Computed values

Formula & Space group & Case & Method & Computed band-gap energy [eV] & observed \\
\hline
VPd7 intermetallic & I4/mmm, no. 139 & - & HSE06 & 0.0 & - \\
(11-20)-oriented Ti4C2GeSn surface & P-6m2, no. 187 & 7.8 Å thick layer & TM & 0.0 & - \\
Rh3Pt intermetallic & P4/mmm, no. 123 & - & HSE06 & 0.0 & - \\
PtNiSi & P4/nmm & (001) surface, 12.0 Å film & HSE06 & 0.0 & bulk PtNiSi (P-62m): band gap 0 eV (metallic, no gap) \\
(110)-oriented Ag2MgTeSe4 surface & Imma, no. 74 & 11.1 Å thick layer & HSE06 & 0.0 & - \\
Ba2SrMg intermetallic & P4/mmm, no. 123 & (110)-oriented surface, 12.2 Å thick layer & HSE06 & 0.0 & - \\
Fe9S8 (iron sulfide) & Fm-3m, no. 225 & - & HSE06 & 0.0 & - \\
ScRuNiZn intermetallic & F-43m, no. 216 & - & HISS & 0.0 & - \\
Sn2W4Te7SSe4 & P1, no. 1 & - & r2SCAN+rVV10 & 0.0 & - \\
ZrAuAl2 intermetallic & Cmcm, no. 63 & (001)-oriented surface, 13.4 Å thick layer & HISS & 0.0 & - \\
Au3SbBi2 & Cmcm, no. 63 & - & AM05 & 0.0 & - \\
HgSnBi2 intermetallic & - & (11-20) film, slab thickness ca. 9 Å, Miller indices {110} in the underlying cubic lattice, Zn substitution at the outermost Hg positions & HSE06 & 0.0 & - \\